Simulation summary

w-AlN, using the GaN cell parameters by PBEsol0 → calculated smallest valence-to-conduction band gap at the same k-point 5.265 eV [measured: unstrained AlN (P63mc): band gap = 6.1 eV (direct)]
ordered ZnS0.625Se0.375 (P3m1) by PBEsol+D3(BJ) → calculated smallest valence-to-conduction band gap at the same k-point 1.376 eV
Ca2ZrTiO6 (Amm2) by TPSS → calculated smallest valence-to-conduction band gap at the same k-point 3.457 eV
Cd2In3AlO8 (R-3m) by DFT-PBEsol → calculated smallest valence-to-conduction band gap at the same k-point 1.151 eV
LaLuAl2O6 (R32), biaxial ε∥ = +2%, (0001) plane by PBE+D3(BJ) → calculated smallest valence-to-conduction band gap at the same k-point 4.836 eV
brucite MgH2O2 (P-3m1), [0001]–[1-100] shear strain: +4.5% by GW (G0W0 from PBE) → calculated smallest valence-to-conduction band gap at the same k-point 7.412 eV
MgGeN2 (P3m1) by DFT-PBE → calculated smallest valence-to-conduction band gap at the same k-point 0.258 eV [measured: MgGeN2 (Pna21): band gap = 4.28 eV (film, optical transmittance)]
Ga2GeSiO7 (Cm), using the In2GeSiO7 cell parameters by HSE03 → calculated smallest valence-to-conduction band gap at the same k-point 3.241 eV